Simulation summary

- cubic calcium metagermanate perovskite (space group Pm-3m, #221): DFT-PBEsol mean atomic volume 10.5 A^3/atom; vs experiment: CaGeO3 (Pnma): volume = 10.32 Å³/atom (diffraction)
- β-molybdenum digermanide: DFT-r2SCAN mean atomic volume 15.0 A^3/atom; vs experiment: MoGe2 (Pnma): volume = 15.65 Å³/atom (diffraction)
- Zr2Sc2Co3Ga (space group P4mm), 2 + 2 superlattice: DFT-PBEsol mean atomic volume 15.9 A^3/atom
- InAlPd6 (space group Fm-3m, #225), 1 + 1 superlattice: DFT-HSE06 mean atomic volume 15.3 A^3/atom
- Al2MgSe2S2 (space group P-4, #81), 2 + 2 superlattice: DFT-HSE06 mean atomic volume 23.8 A^3/atom
- PtNiNb2 (space group P2/m, #10), 4 + 4 superlattice: PET-OMat-S (machine-learned potential) mean atomic volume 15.6 A^3/atom
- Zn2InGaP2O2 (space group Pm), 2 + 2 superlattice: DFT-PBEsol mean atomic volume 16.6 A^3/atom
- AgNiCu2Co2 (space group Amm2, #38), 1 + 1 superlattice: DFT-PBEsol mean atomic volume 11.8 A^3/atom
- SnZrS2Te2 (space group Cm, #8): rVV10 mean atomic volume 28.8 A^3/atom
- MgCdSc4O2 (space group R-3m), 1 + 1 superlattice: DFT-PBEsol mean atomic volume 16.5 A^3/atom
- Ga7MgCaSr (space group P-4m2, #115), 2 + 2 superlattice: DFT-r2SCAN mean atomic volume 20.8 A^3/atom
- CaAsH (space group R3m, #160): DFT-PBEsol mean atomic volume 18.3 A^3/atom